Q: What does r2SCAN give for ScPt6Zn (P4/mmm)?
A: The D(E) averaged from about 0.2 eV below to about 0.2 eV above E<sub>F</sub> is 0.734 states/eV per atom, the G<sub>VRH</sub> is 91.79 GPa, the VRH-averaged elastic modulus E is 242.6 GPa, the elastic constant C<sub>11</sub> is 317.1 GPa, the elastic constant C<sub>12</sub> is 177.7 GPa and the elastic constant C<sub>13</sub> is 182.8 GPa.

Task: estimate the LDA result for Ti<sub>6</sub>RhPd (Pm-3, #200).
Answer: volume per atom 14.9 Å³/atom

Q: What does MEAM (force field) give for CoNi7 (Fm-3m) (-1.5% biaxial strain in the (001) plane)?
A: The volume per atom is 10.8 Å³/atom.

Task: estimate the rev-vdW-DF2 result for Mg<sub>2</sub>HfZrN<sub>4</sub> (P2/m, #10) (+2% biaxial strain parallel to (001), zero out-of-plane strain).
Answer: hole effective mass m<sub>h</sub>* harmonically averaged over directions 0.496 m₀

Q: What does PBEsol give for Ba<sub>2</sub>LaTaO<sub>6</sub> (R-3, #148) (-0.75% strain applied along the [1-100] axis)?
A: The volume per atom is 15.9 Å³/atom.

Task: estimate the PBEsol result for Mg6SSeTe4 (P3m1, no. 156) (under +3.38% shear between [0001] and [11-20]).
Answer: electron band mass 0.23 m₀

Q: What does r2SCAN give for Mo4IrCoSi2 (P-4m2)?
A: The elastic constant C<sub>13</sub> is 209.1 GPa, the elastic constant C<sub>33</sub> is 343.2 GPa, the elastic constant C<sub>44</sub> is 69.50 GPa, the maximum spin magnetic moment on a single atom is 1.462 Bohr magnetons, the ν<sub>H</sub> is 0.374 and the longitudinal sound speed in the polycrystalline material is 5.796 km/s.

Task: estimate the LDA result for LiGeBiSe<sub>3</sub> (P3m1, #156).
Answer: formation energy -0.56 eV/atom

Q: What does PET-OMAD-S (machine-learned potential) give for Ta<sub>3</sub>Zr<sub>2</sub>Fe<sub>2</sub> (C2/m, #12) (biaxially strained by +1.2% in the (001) plane)?
A: The volume per atom is 17.1 Å³/atom.

When NbCo2 (Fd-3m) is measured, the volume is 12.95 Å³/atom (diffraction).
Task: estimate the r2SCAN result for cubic Laves phase NbCo<sub>2</sub>.
Answer: volume per atom 12.4 Å³/atom

Task: estimate the MGGAC result for Zn<sub>4</sub>NiMnGa<sub>2</sub> (P4/mmm, #123) (remark: not the ground state).
Answer: magnetic moment per atom 0.53 μ_B/atom

Task: estimate the r2SCAN result for Ta<sub>3</sub>ZrW<sub>2</sub>C<sub>3</sub> (P3m1, #156).
Answer: D(E) averaged from about 0.2 eV below to about 0.2 eV above E<sub>F</sub> 0.464 states/eV per atom

Task: estimate the PBEsol result for V9Nb2 (C2/m).
Answer: D(E) averaged from about 0.4 eV below to about 0.4 eV above E<sub>F</sub> 1.564 states/eV per atom

Q: What does HSE06+D3 give for C<sub>6</sub>H<sub>2</sub>F<sub>4</sub>O<sub>2</sub> (P2<sub>1</sub>/c, #14) (at a pressure of 1 GPa)?
A: The calculated direct gap E<sub>g</sub>,dir is 4.347 eV.

Measurements on AlN (P63mc) at ambient pressure find a volume of 10.43 Å³/atom (diffraction).
Task: estimate the SevenNet-0 (machine-learned potential) result for AlN (F-43m) (at 6 GPa).
Answer: volume per atom 10.4 Å³/atom

Q: What does AM05 give for Ga<sub>5</sub>N<sub>2</sub>P<sub>3</sub> (R3m, #160)?
A: The calculated VBM–CBM gap is 0.00 eV.

Task: estimate the MACE-MPA-0 (machine-learned potential) result for Mg2Zn3Te2O3 (P1).
Answer: lowest zone-center optical phonon frequency (negative if imaginary) 73.19 cm-1

Task: estimate the PBEsol result for Mn<sub>4</sub>FeNi<sub>3</sub> (Pmmm, #47).
Answer: unit cell dimension a 2.909 Å, b 3.986 Å, c lattice constant 7.970 Å, ρ 8.117 g cm⁻³, avg. NN distance r<sub>NN</sub> 2.453 Å and shortest Ni nearest-neighbour distance 2.464 Å

Task: estimate the HSE06 result for Cs<sub>2</sub>GeCl<sub>2</sub>At<sub>2</sub> (I4/mmm, #139) (in the Cs<sub>2</sub>SnCl<sub>2</sub>At<sub>2</sub> lattice).
Answer: electron band mass 0.36 m₀

Task: estimate the LDA result for C12H10Cl2ZnN2O4 (P-1) (+1.5% uniaxial strain along [100]).
Answer: calculated VBM–CBM gap 2.19 eV

Q: What does PBEsol give for Co3Al4 (I4/mmm) (+0.75% biaxial strain in the (001) plane)?
A: The volume per atom is 12.4 Å³/atom.

Q: What does r2SCAN give for ZrN (P63/mmc)?
A: The D(E) averaged from about 0.2 eV below to about 0.2 eV above E<sub>F</sub> is 0.212 states/eV per atom.

Task: estimate the PET-MAD-S 1.6 (machine-learned potential) result for LiNaAl<sub>2</sub>Se<sub>4</sub> (I-42m, #121).
Answer: elastic constant C<sub>44</sub> 9.81 GPa and ν<sub>H</sub> 0.339

Q: What does r2SCAN give for Ga<sub>2</sub>Al<sub>3</sub>O<sub>8</sub> (C2/m, #12)?
A: The calculated VBM–CBM gap is 0.00 eV.